Calculated properties

formula	symmetry	case	theory	calculated maximum gap around the Fermi energy [eV]	calculated E_LUMO − E_HOMO [eV]	expt.
YTaN2O	Pmc21	Sc-on-Y substitution (next to 6 N and 2 O), 1 in 8	DD-RSH-CAM+SOC	2.740	2.740	undoped YTaN2O (alloy, Pnma): band gap = 2.1 eV (diffuse reflectance)